First-principles data

formula, space group, system, observed, method, remark, result
Ti4CN3, Cmmm, -0.8% biaxial strain in the (010) plane, -, PET-OMat-S (machine-learned potential), -, volume 9.6 Å³ per atom
Li3Sb, P4/mmm, -, -, PET-OMat-S (machine-learned potential), -, shear modulus (Hill average) 18.95 GPa; Young's modulus (Hill average) 47.76 GPa; Poisson's ratio (Hill average) 0.260; longitudinal speed of sound in a polycrystal 4.256 km/s; transverse speed of sound in a polycrystal 2.423 km/s; elastic Debye temperature 304.1 K
CaNb2O6, Pbcn, -0.75% biaxial strain in the (001) plane, -, DFT (PBE), -, calculated band gap 3.74 eV
Sr2NbGaO6, Fm-3m, -, -, DFT (PBE), -, lattice constant a 7.973 Å; density 5.686 g/cm³; mean distance to the nearest neighbour 2.155 Å
HfVTi2O8, P422, -, -, DFT (PBE), -, volume 10.0 Å³ per atom
Ga2AlP3, P3m1, -, -, DFT (PBEsol), -, static dielectric constant 12.0
TaNb2N3, P-3m1, at 5 GPa, -, r2SCAN meta-GGA, -, calculated band gap 0.00 eV
Cs2MnS2, Ibam, -2% uniaxial strain along [001], -, DFT (PBE), -, longest distance from S to its first shell of neighbours 2.445 Å; mean transverse strain 0.635 %
Sc2O2S, P63/mmc, +0.5% uniaxial strain along [1-100], -, HSEsol, -, calculated smallest direct gap 3.700 eV
beta-quartz SiO2, -, -, "SiO2 (P42/mnm): optical gap 8.75 eV (single crystal, 290 K, optical absorption threshold)", HSE06 hybrid DFT, -, calculated smallest direct gap 7.715 eV
PbSi5C6, P31m, -, -, WC, -, hole mass (harmonic mean over directions) 0.644 m_e
ScGaN2, P4/mmm, -1.6% uniaxial strain along [100], -, r2SCAN meta-GGA, -, lattice constant c 4.432 Å; density 5.643 g/cm³; mean distance to the nearest neighbour 2.177 Å; shortest distance from Ga to its first shell of neighbours 2.177 Å; longest distance from Ga to its first shell of neighbours 2.216 Å; mean transverse strain 0.329 %
VSn2, P6422, +1.2% uniaxial strain along [0001], -, DFT (PBEsol), -, magnetic moment 0.18 μB per atom
CoNi4Si10, R-3m, -, -, SevenNet-0 (machine-learned potential), -, shear modulus (Hill average) 20.21 GPa; Young's modulus (Hill average) 58.03 GPa; elastic constant C11 183.7 GPa; elastic constant C12 135.3 GPa; elastic constant C13 129.8 GPa; elastic constant C33 192.2 GPa
CdF2, P3121, -, CdF2 (Fm-3m): electron mass 0.4 m_e, DFT (PBEsol), -, electron effective mass 0.34 electron masses
Li2Ga2SeTe3, Fmm2, -, -, MACE-MPA-0 (machine-learned potential), -, formation energy -0.59 eV per atom
In3GaTe4, I422, +1.5% biaxial strain in the (110) plane, -, DFT (PBEsol), -, volume 30.1 Å³ per atom
Y2RhZn, P4/mmm, -, -, DFT (PBE), -, lowest optical phonon at the zone centre (negative if imaginary) 91.04 cm⁻¹
YScInN3, P3m1, -, -, DFT-LDA, -, lattice constant a 3.298 Å; lattice constant c 7.882 Å; density 6.502 g/cm³; mean distance to the nearest neighbour 2.288 Å
Ag2CO3, C2/m, -, "Ag2CO3 (monoclinic, P21/m): band gap 2.36 eV (powder, UV-vis diffuse reflectance)", DFT (PBE), -, calculated band gap 0.34 eV
T2-MgAl2C2, P-3m1, -1.6% biaxial strain in the (11-20) plane, -, DFT (PBEsol), -, "energy relative to the unstrained cell 5.887 meV/atom; mean in-plane stress, positive in tension -5.102 GPa"
Mn3NiF8, P2/m, -, -, DFT (PBEsol), -, lattice constant a 4.791 Å; lattice constant b 3.208 Å; lattice constant c 9.590 Å; density 4.230 g/cm³; mean distance to the nearest neighbour 2.048 Å; β of the conventional cell 90.19 °
HfNbN2, P4/mmm, -, -, PET-MAD-S 1.6 (machine-learned potential), -, formation energy -1.52 eV per atom
γ-InSe, R3m, +1% uniaxial strain along [11-20], -, PBE+D3(BJ), -, volume 29.4 Å³ per atom
Mn2CoNiGe2, P-6m2, -, -, DFT (PBEsol), -, density of states within about 0.2 eV of the Fermi level 0.775 states/eV per atom; spin polarisation near the Fermi level -16.62 %; largest spin moment on one atom 2.472 μB
MnFe2Pt3Ni6, Pmm2, +3.6% biaxial strain in the (100) plane, -, MACE-MPA-0 (machine-learned potential), -, "energy relative to the unstrained cell 23.34 meV/atom; mean in-plane stress, positive in tension 7.559 GPa"
WZ AlAs, -, -3% biaxial strain in the (10-10) plane, unstrained AlAs (F-43m): band gap 2.16 eV (approximate), WC, -, calculated band gap 1.23 eV
MgSnO2, Imma, -1.2% uniaxial strain along [010], -, r2SCAN+D3(BJ), doubtful, hole mass (harmonic mean over directions) 0.655 m_e
gamma-In2S3, -, -1% biaxial strain in the (0001) plane, "In2S3 (γ, P-3m1): optical gap 1.88 eV (300 K, As-doped, absorption)", PBE+D3(BJ), -, calculated band gap 0.55 eV
TaPtSi2, P4/mmm, -, -, PET-OMAD-S (machine-learned potential), -, bulk modulus 205 GPa
Hf4SSe7, Cm, +2.4% biaxial strain in the (100) plane, -, PBE+D3(BJ), -, calculated smallest direct gap 0.496 eV
ZnSe, P63mc, on the lattice of ZnS, "unstrained ZnSe (wurtzite, P63mc): band gap 2.8 eV (0 K, direct)", PBE0@PBE, -, calculated band gap 3.68 eV